- CaMn₂Bi₂ (P3̄m1, No. 164): r2SCAN hole effective mass in the heaviest direction 1.17 m0, splitting between the top two valence bands at the VBM 0.00 eV, smallest vertical gap to the next band up among states near the conduction band edge 0.48 eV, minimum splitting between the top two valence bands near the VBM 0.00 eV
- RaBaSn₂O₆ (P4/mmm, No. 123): r2SCAN hole effective mass in the heaviest direction 2.05 m0, splitting between the top two valence bands at the VBM 0.00 eV, smallest vertical gap to the next band up among states near the conduction band edge 3.85 eV, minimum splitting between the top two valence bands near the VBM 0.00 eV, absolute CBM offset between spin channels 0.00 eV, energy separation between the VBM and the opposite-spin valence band edge 0.00 eV
- NaSr₂SbO (Pmma, No. 51): r2SCAN hole effective mass in the heaviest direction 1.11 m0, splitting between the top two valence bands at the VBM 0.67 eV, smallest vertical gap to the next band up among states near the conduction band edge 0.38 eV, minimum splitting between the top two valence bands near the VBM 0.00 eV, absolute CBM offset between spin channels 0.00 eV, energy separation between the VBM and the opposite-spin valence band edge 0.00 eV
- GePSe (C2, No. 5): r2SCAN+rVV10 hole effective mass in the heaviest direction 1.62 m0, splitting between the top two valence bands at the VBM 0.54 eV, smallest vertical gap to the next band up among states near the conduction band edge 0.49 eV, minimum splitting between the top two valence bands near the VBM 0.35 eV, average in-plane mh* 1.00 m0
- Bi2InSe4I (R3m): r2SCAN hole effective mass in the heaviest direction 48.09 m0, hole density-of-states effective mass 6.97 m0, splitting between the top two valence bands at the VBM 0.47 eV, minimum splitting between the top two valence bands near the VBM 0.40 eV, average in-plane mh* 1.27 m0
- half-Heusler LiMgSb: r2SCAN hole effective mass in the heaviest direction 0.41 m0, splitting between the top two valence bands at the VBM 0.50 eV, smallest vertical gap to the next band up among states near the conduction band edge 1.14 eV, minimum splitting between the top two valence bands near the VBM 0.00 eV, absolute CBM offset between spin channels 0.00 eV, energy separation between the VBM and the opposite-spin valence band edge 0.00 eV
- antimony selenide iodide (SbSeI) (Pnma, No. 62): r2SCAN+rVV10 hole effective mass in the heaviest direction 1.57 m0, splitting between the top two valence bands at the VBM 0.09 eV, smallest vertical gap to the next band up among states near the conduction band edge 0.00 eV, minimum splitting between the top two valence bands near the VBM 0.00 eV, larger of the average electron and hole effective masses 1.21 m0
- BeCN₂ (Cc, No. 9): r2SCAN+rVV10 hole effective mass in the heaviest direction 4.81 m0, splitting between the top two valence bands at the VBM 1.11 eV, smallest vertical gap to the next band up among states near the conduction band edge 3.95 eV, minimum vertical separation between the two highest valence bands near the VBM 0.89 eV
- BaCuSi₂As₃ (P2₁/m, No. 11): r2SCAN+rVV10 hole effective mass in the heaviest direction 3.18 m0, splitting between the top two valence bands at the VBM 0.84 eV, smallest vertical gap to the next band up among states near the conduction band edge 0.62 eV, minimum splitting between the top two valence bands near the VBM 0.47 eV, larger of the average electron and hole effective masses 0.62 m0, contrast between electron and hole directions 10.4
- Ba₂Mn₂SbAsF₂ (P4mm, No. 99): r2SCAN (remark: or more) hole effective mass in the heaviest direction 50 m0
- Li₂BaSiSe₄ (I4̄2m, No. 121): r2SCAN+rVV10 hole effective mass in the heaviest direction 1.05 m0, splitting between the top two valence bands at the VBM 0.46 eV, smallest vertical gap to the next band up among states near the conduction band edge 1.67 eV, minimum splitting between the top two valence bands near the VBM 0.39 eV
- chromic sulfide (Cr₂S₃) (R3̄c, No. 167): r2SCAN+rVV10 hole effective mass in the heaviest direction 1.12 m0, splitting between the top two valence bands at the VBM 0.36 eV, smallest vertical gap to the next band up among states near the conduction band edge 0.00 eV, minimum splitting between the top two valence bands near the VBM 0.28 eV
- Cr₂SeS₂ (P1̄, No. 2): r2SCAN hole effective mass in the heaviest direction 3.21 m0, splitting between the top two valence bands at the VBM 0.32 eV, smallest vertical gap to the next band up among states near the conduction band edge 0.02 eV, minimum splitting between the top two valence bands near the VBM 0.23 eV
- CrI3 (P63/mcm): r2SCAN+rVV10 hole effective mass in the heaviest direction 1.28 m0, splitting between the top two valence bands at the VBM 0.28 eV, smallest vertical gap to the next band up among states near the conduction band edge 0.00 eV, minimum splitting between the top two valence bands near the VBM 0.00 eV
- bismuth thioiodide (BiSI) (Pmmn, No. 59): r2SCAN hole effective mass in the heaviest direction 8.00 m0, hole density-of-states effective mass 2.94 m0, splitting between the top two valence bands at the VBM 0.27 eV, minimum splitting between the top two valence bands near the VBM 0.00 eV, mean conduction-band effective mass parallel to the layers 0.16 m0
- cubic perovskite ThTaN₃: r2SCAN+rVV10 hole effective mass in the heaviest direction 0.30 m0, splitting between the top two valence bands at the VBM 0.00 eV, smallest vertical gap to the next band up among states near the conduction band edge 0.00 eV, minimum splitting between the top two valence bands near the VBM 0.00 eV, absolute CBM offset between spin channels 0.00 eV, energy separation between the VBM and the opposite-spin valence band edge 0.00 eV
- La3GaO6 (Cmc21): r2SCAN hole effective mass in the heaviest direction 14.8 m0, splitting between the top two valence bands at the VBM 0.07 eV, smallest vertical gap to the next band up among states near the conduction band edge 0.55 eV, minimum splitting between the top two valence bands near the VBM 0.01 eV, absolute CBM offset between spin channels 0.00 eV, energy separation between the VBM and the opposite-spin valence band edge 0.00 eV
- zinc blende gallium monophosphide (F4̄3m, No. 216): r2SCAN hole effective mass in the heaviest direction 0.406 m0, splitting between the top two valence bands at the VBM 0.00 eV, complexity factor Nv*K* for electrons 7.6; vs experiment: hole mass 0.5 m_e (zincblende, 300 K)
- ZnAsS₃ (C2/m, No. 12): r2SCAN hole effective mass in the heaviest direction 4.20 m0, splitting between the top two valence bands at the VBM 0.55 eV, smallest vertical gap to the next band up among states near the conduction band edge 0.26 eV, minimum splitting between the top two valence bands near the VBM 0.24 eV, avg. in-plane mh* from r2SCAN 0.59 m0
- CaCdSi₂O₆ (C2/c, No. 15): r2SCAN hole effective mass in the heaviest direction 5.08 m0, splitting between the top two valence bands at the VBM 0.32 eV, smallest vertical gap to the next band up among states near the conduction band edge 2.65 eV, minimum splitting between the top two valence bands near the VBM 0.08 eV, absolute CBM offset between spin channels 0.00 eV, energy separation between the VBM and the opposite-spin valence band edge 0.00 eV
- germanium(II) telluride (GeTe) (Pnma, No. 62): r2SCAN+rVV10 hole effective mass in the heaviest direction 1.05 m0, splitting between the top two valence bands at the VBM 0.45 eV, smallest vertical gap to the next band up among states near the conduction band edge 1.21 eV, minimum splitting between the top two valence bands near the VBM 0.24 eV, mean conduction-band effective mass parallel to the layers 1.39 m0; vs experiment: GeTe (R3m): hole mass 0.3 m_e (2e+20 carriers per cm³, density-of-states)
- BaAg₂S₂ (P3̄m1, No. 164): r2SCAN hole effective mass in the heaviest direction 1.30 m0, splitting between the top two valence bands at the VBM 0.00 eV, smallest vertical gap to the next band up among states near the conduction band edge 1.59 eV, minimum splitting between the top two valence bands near the VBM 0.00 eV
- AgAlSeS (P3m1): r2SCAN hole effective mass in the heaviest direction 2.95 m0, splitting between the top two valence bands at the VBM 0.28 eV, min[E_CB2(k) − E_CB1(k)] for k near the CBM 1.74 eV, minimum splitting between the top two valence bands near the VBM 0.00 eV, absolute CBM offset between spin channels 0.00 eV, energy separation between the VBM and the opposite-spin valence band edge 0.00 eV
- boron monosulfide (BS) (P3̄m1, No. 164): r2SCAN+rVV10 hole effective mass in the heaviest direction 1.94 m0, splitting between the top two valence bands at the VBM 1.74 eV, smallest vertical gap to the next band up among states near the conduction band edge 0.45 eV, minimum splitting between the top two valence bands near the VBM 1.64 eV; vs experiment: BS (R-3m): hole mass 0.93 m_e (in the basal plane, 295 K, micro-ARPES)
- half-Heusler HfCoSb: r2SCAN hole effective mass in the heaviest direction 1.21 m0, splitting between the top two valence bands at the VBM 0.00 eV, smallest vertical gap to the next band up among states near the conduction band edge 1.10 eV, minimum splitting between the top two valence bands near the VBM 0.00 eV
- normal spinel magnesium orthostannate: r2SCAN hole effective mass in the heaviest direction 2.37 m0, splitting between the top two valence bands at the VBM 0.00 eV, smallest vertical gap to the next band up among states near the conduction band edge 2.06 eV, minimum splitting between the top two valence bands near the VBM 0.00 eV
- BaPbSnO₃ (P2₁/m, No. 11): r2SCAN hole effective mass in the heaviest direction 0.80 m0, splitting between the top two valence bands at the VBM 1.26 eV, smallest vertical gap to the next band up among states near the conduction band edge 0.00 eV, minimum splitting between the top two valence bands near the VBM 1.14 eV, absolute CBM offset between spin channels 0.00 eV, energy separation between the VBM and the opposite-spin valence band edge 0.00 eV
- NbSe₂Cl₂ (P1̄, No. 2): r2SCAN+rVV10 hole effective mass in the heaviest direction 10.15 m0, splitting between the top two valence bands at the VBM 1.12 eV, smallest vertical gap to the next band up among states near the conduction band edge 0.63 eV, minimum splitting between the top two valence bands near the VBM 0.80 eV, smallest principal electron effective mass in the layer plane 0.68 m0, intralayer anisotropy factor of me* (largest/smallest) 10.3
- stannous selenide (SnSe) (C2/m, No. 12): r2SCAN hole effective mass in the heaviest direction 0.76 m0, splitting between the top two valence bands at the VBM 0.40 eV, smallest vertical gap to the next band up among states near the conduction band edge 2.03 eV, minimum splitting between the top two valence bands near the VBM 0.22 eV, larger of the average electron and hole effective masses 0.30 m0; vs experiment: SnSe (Pnma): hole mass 0.35 m_e (photoemission)
- CsKP₃ (Fmmm, No. 69): r2SCAN hole effective mass in the heaviest direction 1.151 m0, splitting between the top two valence bands at the VBM 0.86 eV, complexity factor Nv*K* for electrons 4.0
- hexagonal molybdenum(IV) telluride: r2SCAN hole effective mass in the heaviest direction 2.00 m0, splitting between the top two valence bands at the VBM 0.42 eV, smallest vertical gap to the next band up among states near the conduction band edge 0.47 eV, minimum splitting between the top two valence bands near the VBM 0.01 eV, avg. in-plane mh* from r2SCAN 1.10 m0
- α-germanium(II) selenide (Pnma, No. 62): r2SCAN+rVV10 hole effective mass in the heaviest direction 1.59 m0, splitting between the top two valence bands at the VBM 0.94 eV, smallest vertical gap to the next band up among states near the conduction band edge 1.28 eV, minimum splitting between the top two valence bands near the VBM 0.36 eV, absolute CBM offset between spin channels 0.00 eV, energy separation between the VBM and the opposite-spin valence band edge 0.00 eV